Computed values

* KAlSeTe in I212121: DD-r²SCANH theoretical direct band gap 4.157 eV
* ordered Mg0.75Zn0.25O in Pmm2, +3% biaxial strain in the (001) plane, other dimensions held: PET-OMat-S (machine-learned potential) total energy per atom referenced to zero strain 17.10 meV per atom, average in-plane normal stress (+ tensile, − compressive) 7.436 GPa
* YSbO3 in R3m: GGA-PBEsol conduction-band effective mass 0.68 m_0
* Pb6SSe5 in C2/m, +0.5% biaxial strain in the (100) plane: GGA-PBEsol (remark: without LO-TO splitting) highest optical phonon frequency at Γ 166 cm⁻¹
* ordered BeSn0.5Si0.5P2 in I-4: PET-OMAD-S (machine-learned potential) lowest optical phonon frequency at Γ (imaginary shown as negative) 125.5 cm⁻¹
* RaAuSeF in P4/nmm: EV93 theoretical bandgap 0.70 eV
* Cd3Zn2Sn in P4/mmm: GGA-PBEsol density of electronic states g(E) within roughly 0.4 eV on either side of the Fermi level 0.340 states/eV per atom, Γ-point frequency of the computational cell's topmost phonon branch 137.7 cm⁻¹
* A-type gadolinium oxide, -3.6% biaxial strain in the (10-10) plane, other dimensions held: r²SCAN (remark: without LO-TO splitting) highest optical phonon frequency at Γ 523 cm⁻¹ [observed: unstrained Gd2O3 (Ia-3): highest zone-centre phonon = 569 cm⁻¹ (powder, Raman)]
* Cu2YGaS4 in I-4: GGA-PBEsol lowest optical phonon frequency at Γ (imaginary shown as negative) 59.42 cm⁻¹, ⟨ε∞⟩ 8.215, long-wavelength index of refraction (isotropic average) 2.866
* Mg2Cd3ZnTe6 in P-4m2: GGA-PBEsol lowest optical phonon frequency at Γ (imaginary shown as negative) 25.64 cm⁻¹
* LiCo2IO6 in R3: mTASK theoretical bandgap 0.85 eV
* Li2LaAlO4 in I-42m: r²SCAN theoretical bandgap 5.37 eV